Calculated properties

[DFT (r2SCAN)] Ge1 Pd6 Si2 (space group P6̄) (remark: doubtful: the k-mesh, or the interpolation on it, may be too coarse): electronic density of states near the Fermi level (within about 0.2 eV) = 0.204 states/eV per atom
[DFT (PBEsol)] ordered CdSe₀.₅Te₀.₅ (space group P4/mmm), at 1.5 GPa: V/N = 24.0 Å³ per atom
[PBE+D3] β-BaCu₂S₂, -1% uniaxial strain along [100]: min. optical phonon freq. at Γ (imag. as negative) = 74.06 cm⁻¹
[DFT (LDA)] Ge1 H4 (space group Cmcm): V/N = 7.5 Å³ per atom
[DFT (r2SCAN)] Sn2NCl (space group P-4m2) (remark: doubtful: it includes the strain energy of another functional's geometry): ΔEf = -0.09 eV per atom
[DFT (PBE)] Cr1 Hf3 N4 (space group Pm3̄m), on the lattice of Hf3TiN4: mean nearest-neighbour (NN) spacing = 2.243 angstrom, avg. NN distance at the Cr site (6 neighbors) = 2.243 angstrom
[GW (G0W0@PBEsol)] rutile SnO₂ (space group P4₂/mnm): calculated bandgap = 2.57 eV [observed: band gap 3.8 eV (rutile, powder, UV-vis-NIR diffuse reflectance)]
[rev-vdW-DF2] BiSbSe3 (space group R3m): second-order elastic constant C44 = 25.49 GPa, ν_VRH = 0.243
[DFT (LDA)] Pb2HfZrS6 (space group Pmm2) (remark: doubtful): conduction-band effective mass = 0.39 m₀
[BLYP] Al6 As1 (space group R3̄m): electronic density of states near the Fermi level (within about 0.4 eV) = 0.418 states/eV per atom
[optB88-vdW] Fe6 Ge6 Hf1 (space group P6/mmm): net magnetization = 0.80 Bohr magnetons per atom
[DFT (PBEsol)] cubic spinel Ge₂SiN₄: shear modulus (VRH average) = 196.1 GPa, Young's modulus (Voigt–Reuss–Hill average) = 470.3 GPa, second-order elastic constant C11 = 440.7 GPa, second-order elastic constant C12 = 170.8 GPa, second-order elastic constant C44 = 251.8 GPa
[HSE06@PBE] GeSi3O8 (space group C2), -1% uniaxial strain along [010]: calculated bandgap = 6.75 eV
[PET-OMat-S (machine-learned potential)] L12 Fe₃Ga, -2.4% uniaxial strain along [001], other dimensions held (remark: without LO-TO splitting): ω_max(Γ) = 294 cm⁻¹
[DFT (r2SCAN)] In2 N3 Y1 (space group C2/c), -4.5% biaxial strain in the (001) plane: a = 5.486 angstrom, length of lattice vector b = 9.674 angstrom, cell parameter along the c axis = 5.914 angstrom, density ρ = 7.995 g cm⁻³, mean nearest-neighbour (NN) spacing = 2.280 angstrom, smallest first-neighbour distance of yttrium = 2.326 angstrom
[PET-OMAD-S+D3(BJ) (machine-learned potential)] Al1 Ga2 N4 Y1 (space group Pm): shear modulus (VRH average) = 65.71 GPa, Young's modulus (Voigt–Reuss–Hill average) = 173.8 GPa